First-principles data

At the HSE06 level, a Pb substitutional on Sb (3-fold site) in a sheet of Sc<sub>2</sub>Sb<sub>2</sub>Se<sub>3</sub>Te<sub>3</sub> (12.5% Pb) (remark: doubtful) shows an electron work function of 5.2 eV.
At the PBEsol level, a Mg substitutional on Ga (site 2 of 7) in Ga<sub>7</sub>InN<sub>8</sub> in Pm (1 in 14) shows a calculated maximum gap around the Fermi energy of 1.448 eV and a calculated electronic gap between occupied and empty levels of 0.000 eV.
According to PBEsol, the (010) surface plane of AuNaSe<sub>2</sub> in P2<sub>1</sub>/c (4.2 Å film) has a surface energy γ of 0.4 J m⁻².
According to r²SCAN+SOC, Ru<sub>2</sub>ZrSi<sub>2</sub> in I4/mmm has a calculated bandgap energy of 0.0 eV.
At the r2SCAN level, ZrYAs in P4/nmm shows a lattice parameter along the a axis of 4.122 Å, a lattice parameter c of 7.907 Å, a mass density of 6.306 g/cc, a mean NN distance of 2.947 Å and a minimum nearest-neighbour distance of 2.914 Å.
According to HSE06, the (11-20) surface of RbCrSe2 in R3m (7.6 Å film) has a maximum local spin moment of 3.297 Bohr magnetons.
At the PBEsol level, a neutral Zn interstitial in MoZnInF6 in P312 (27-atom cell) shows a maximum host-atom displacement of 0.338 Å.
According to HSE06, a neutral Al-on-Sc antisite (6-fold site) in AlSc<sub>3</sub>O<sub>6</sub> in C2/m (40-atom cell) has a calculated maximum gap around the Fermi energy of 5.006 eV and a calculated electronic gap between occupied and empty levels of 5.006 eV.
In the lab, CrCl3 (R-3) shows an ordered moment of 2.86 μB (single crystal, for Cr, 5.5 K, single-crystal neutron diffraction). At the HSE06 level, rhombohedral chromium(III) chloride in R-3 shows a maximum local spin moment of 2.776 Bohr magnetons.
At the HSE06 level, a Ga substitutional on Sb (4-fold site) in Cu<sub>4</sub>PdSr<sub>2</sub>Sb<sub>3</sub> in C222 (1 in 9) shows a substitution energy of 0.9 eV.
According to SCAN+rVV10, Pt<sub>8</sub>Mo in I4/mmm (remark: doubtful: it includes the strain energy of another functional's geometry) has a formation energy of -0.2 eV per atom.
In the lab, undoped HfS3 (ZrSe3 type, P21/m) shows an optical gap of 1.95 eV (diffuse reflectance spectroscopy). At the MS1 level, a Te substitutional on Hf in hafnium trisulfide in P2<sub>1</sub>/m (25% Te) (remark: doubtful: the cells may differ in a second way, such as a distortion that only some of them made, so their differences needn't come from the stated change) shows a calculated maximum gap around the Fermi energy of 1.243 eV and a calculated electronic gap between occupied and empty levels of 1.243 eV.
According to PBEsol, a neutral Se-site vacancy in a sheet of TeSe<sub>2</sub> (36-atom cell) has a valence band maximum below the vacuum level of 5.3 eV.
At the PET-OMAD-S (machine-learned potential) level, a Li substitutional on Cu in CuCa<sub>4</sub> in Pm-3m (1 in 8) shows a substitution energy of 0.8 eV.
According to MACE-MPA-0+D3(BJ) (machine-learned potential), a neutral Y vacancy (site 1 of 2) in Y2ScInN4 in C2/m (32-atom cell, from the pure elements) has a formation energy E<sub>f</sub> of 7.2 eV.
According to MVS, a Cd substitutional on Co (12-fold site) in tetracobalt nitride in Pm-3m (1 in 32) (remark: doubtful) has a cell spin magnetic moment of 53.11 Bohr magnetons.